Task: estimate the rev-vdW-DF2 result for K2NaI3 (space group Immm) (remark: doubtful: it includes the strain energy of another functional's geometry).
Answer: energy of formation -1.66 eV per atom

Q: What does BEEF-vdW give for SrCa3Cu (space group Pm-3m)?
A: The energy of formation is -0.04 eV per atom.

Task: estimate the r²SCAN+rVV10 result for Al4BSb5 (space group Imm2).
Answer: energy of formation -0.04 eV per atom

Task: estimate the HSE06 result for Y2Co4SiGeAs2 (space group Amm2).
Answer: energy of formation -0.71 eV per atom

Q: What does LDA give for Mg2Nb2O7 (space group C2/m)?
A: The energy of formation is -3.01 eV per atom.

Task: estimate the MS2 result for CsAgO2 (space group C2/c).
Answer: energy of formation -0.81 eV per atom

Task: estimate the r2SCAN result for MgCu2SiS2TeSe (space group P1).
Answer: energy of formation -0.65 eV per atom

Task: estimate the HSE06 result for Hf2ZrCo3Zn3In3 (space group Imm2).
Answer: energy of formation -0.03 eV per atom

Task: estimate the r²SCAN+rVV10 result for CdZn3Se3Te (space group Cm) (remark: doubtful: it includes the strain energy of another functional's geometry).
Answer: energy of formation -0.67 eV per atom

Q: What does optB88-vdW give for Hg2BC2 (space group I4/mmm)?
A: The energy of formation is 1.23 eV per atom.

Q: What does LDA give for Cu3Pt (space group I4/mmm)?
A: The energy of formation is -0.11 eV per atom.
In the lab, Cu3Pt (Pm-3m) shows a formation enthalpy of -43.2 kJ/mol.

Q: What does SCAN give for ZrMoN (space group P4/nmm)?
A: The energy of formation is -1.32 eV per atom.

Q: What does LDA give for AgCuZnPbSe4 (space group I-4) (remark: doubtful: it includes the strain energy of another functional's geometry)?
A: The energy of formation is -0.24 eV per atom.

Task: estimate the SevenNet-l3i5 (machine-learned potential) result for NaLuAs2O6 (space group R3).
Answer: energy of formation -1.88 eV per atom

Q: What does PBEsol give for Ta2AuZn (space group Cmm2)?
A: The energy of formation is -0.09 eV per atom.

Task: estimate the HSE06 result for PtAg2 (space group I4/mmm) (remark: doubtful: it includes the strain energy of another functional's geometry).
Answer: energy of formation -0.02 eV per atom

Q: What does HSE06 give for CaGeTe2 (space group R-3m) (remark: doubtful: it includes the strain energy of another functional's geometry)?
A: The energy of formation is -0.86 eV per atom.

Task: estimate the LDA result for SnGe3 (space group R3m).
Answer: energy of formation 0.05 eV per atom

Q: What does PET-OMat-S (machine-learned potential) give for Li3H3N2 (space group Pm)?
A: The energy of formation is -0.54 eV per atom.

Q: What does r²SCAN+rVV10 give for Ru2Ni4AlGe5 (space group I4/mmm)?
A: The energy of formation is -0.17 eV per atom.

Q: What does LDA give for CaPN (space group P2_1/m) (remark: doubtful: it includes the strain energy of another functional's geometry)?
A: The energy of formation is -1.07 eV per atom.

Task: estimate the AM05 result for ScPdNi4 (space group F-43m).
Answer: energy of formation -0.38 eV per atom

Task: estimate the LAK result for Sc3InAl2N6 (space group P-3m1) (remark: doubtful: it includes the strain energy of another functional's geometry).
Answer: energy of formation -1.38 eV per atom

Task: estimate the r²SCAN+D3(BJ) result for Sc2AsPSe8 (space group P1).
Answer: energy of formation -0.74 eV per atom

Task: estimate the BEEF-vdW result for La4Sn3PbO4 (space group I4mm).
Answer: energy of formation -2.22 eV per atom

Q: What does HSE06 give for Sr4TeSI2 (space group P2/m)?
A: The energy of formation is -1.68 eV per atom.

Task: estimate the TPSS result for TaV2Si6 (space group C222) (remark: doubtful: it includes the strain energy of another functional's geometry).
Answer: energy of formation -0.54 eV per atom

Task: estimate the r²SCAN-L result for CuIn4 (space group Pm-3m).
Answer: energy of formation 0.11 eV per atom

Q: What does r2SCAN give for Mg3PbSe4 (space group Pmmm)?
A: The energy of formation is -1.19 eV per atom.

Q: What does PBEsol give for TaW2Mo2C5 (space group P3m1)?
A: The energy of formation is -0.24 eV per atom.

Task: estimate the RPA@r²SCAN result for RbLiZnO2 (space group P3m1).
Answer: energy of formation -1.69 eV per atom

Task: estimate the vdW-DF3-opt2 result for TaNbW8Mo2 (space group Cm) (remark: doubtful: it includes the strain energy of another functional's geometry).
Answer: energy of formation -0.07 eV per atom